Simulation summary

formula  symmetry  system  method  cell volume per atom [Å³ per atom]  measured
orthorhombic MgSi2O5  Cmcm  -  SG4  9  -
orthorhombic CuPd5  Cmmm  -0.75% biaxial strain in the (001) plane  r2SCAN meta-GGA  14  -
tetragonal Tl4CuAg3Te8  P-4  -  r2SCAN meta-GGA  34  -
C4H6N6O3  C2/c  -  HSE06+D3  10  volume 9.76 Å³/atom (100 K, diffraction)